DFT results

[GGA-PBEsol] Ba3Ca3S5 (space group Cm, #8), superlattice, 1/1 stacking: formation energy = -1.90 eV atom⁻¹
[r²SCAN] Pt6SnPb (space group Fm-3m), 1 + 1 superlattice: ρ_calc = 18.51 g/cm^3, mean NN distance = 2.874 Å, a-axis lattice constant = 8.128 Å, mean separation ⟨d⟩ between tin and its 12 closest neighbors = 2.874 Å, mean separation ⟨d⟩ between lead and its 12 closest neighbors = 2.874 Å
[mBEEF] IrCo4 (space group C2/m, #12): net magnetization = 1.60 μB/atom
[LDA] LuNbCo4 (space group F-43m): density of states within about 0.4 eV of the Fermi energy = 1.258 states/eV per atom
[GGA-PBEsol] HfFeZn2Ag2 (space group P-4m2, #115), superlattice, 2/2 stacking: ρ_calc = 10.24 g/cm^3, mean NN distance = 2.624 Å, a-axis lattice constant = 5.113 Å, c = 7.208 Å, mean separation ⟨d⟩ between zinc and its 6 closest neighbors = 2.520 Å, mean separation ⟨d⟩ between silver and its 6 closest neighbors = 2.588 Å
[r²SCAN] MgHf2 (space group R-3m, #166): density of states within about 0.4 eV of the Fermi energy = 0.569 states/eV per atom
[AM05] U2BiSbTe2 (space group P21/m), 2 + 2 superlattice: density of states within about 0.4 eV of the Fermi energy = 2.318 states/eV per atom, spin polarisation in the vicinity of the Fermi level = 86.01 %, maximum site-projected spin moment = 2.419 Bohr magnetons
[HSE] CdAt2 (space group I-42d, #122): ρ_calc = 6.027 g/cm^3, mean NN distance = 2.905 Å, a-axis lattice constant = 6.851 Å, c = 12.50 Å, mean separation ⟨d⟩ between cadmium and its 4 closest neighbors = 2.905 Å
[GGA-PBEsol] Cs2SnGeCl2Br4 (space group Cm, #8), superlattice, 1/1 stacking: effective mass of electrons = 0.12 m₀
[r²SCAN] Ti6NbMoCu4 (space group Pmmm), 1 + 1 superlattice: density of states within about 0.4 eV of the Fermi energy = 1.161 states/eV per atom
[GGA-PBEsol] Zr4C3S (space group Cmmm, #65): density of states within about 0.4 eV of the Fermi energy = 0.289 states/eV per atom
[SevenNet-0 (machine-learned potential)] ordered Sc0.5In0.5N (space group Pmm2, #25), superlattice, 3/3 stacking: mean atomic volume = 15.4 Å^3/atom
[r²SCAN] SnTe (space group P63/mmc, #194): density of states within about 0.4 eV of the Fermi energy = 0.187 states/eV per atom
[PET-OMat-S (machine-learned potential)] TiS2 (space group I-42d): mean atomic volume = 27.5 Å^3/atom [experiment: TiS2 (C2/m): volume 39.12 Å³/atom (diffraction)]
[PBEsol+D3(BJ)] SrCdBiH (space group P4/nmm): computed bandgap = 0.17 eV
[MACE-MPA-0 (machine-learned potential)] Y6HfTiO2 (space group P4/mmm), 1 + 1 superlattice: mean atomic volume = 22.5 Å^3/atom